AM05 predicts that trigonal GaInAs<sub>2</sub> in P3m1, no. 156 (in the InGaSb<sub>2</sub> lattice) has a calculated electronic band gap of 0.00 eV. When Ga0.5In0.5As (alloy) is measured, the band gap is 0.8 eV (polycrystal, 100 K, direct, n = 5e16 to 2.5e18 cm-3, photoconductivity).
r²SCAN-L predicts that BeHgZn2S4 in R3m has a calculated electronic band gap of 1.14 eV.
TM gives fcc Ir in Fm-3m a calculated electronic band gap of 0.00 eV. Experiment gives it a band gap of 0 eV (a metal, no gap).
DFT-HSE06 predicts that monoclinic Hg<sub>3</sub>CdZnSTe<sub>4</sub> in Cm, no. 8 has a calculated electronic band gap of 0.45 eV.
DD-RSH-CAM gives SrCa2N2 in P-3m1 a calculated electronic band gap of 2.80 eV.
DFT (LDA) gives L12 Rh<sub>3</sub>Ta (+2.4% [001] uniaxial strain) a calculated electronic band gap of 0.00 eV.
RS-DDH gives ScCu2GaO4 in P-3m1 (+0.75% biaxial strain in the (0001) plane) a calculated electronic band gap of 2.48 eV.
DFT-HSE06 predicts that orthorhombic InB<sub>4</sub>P<sub>3</sub>As<sub>2</sub> in Imm2, no. 44 has a calculated electronic band gap of 0.65 eV.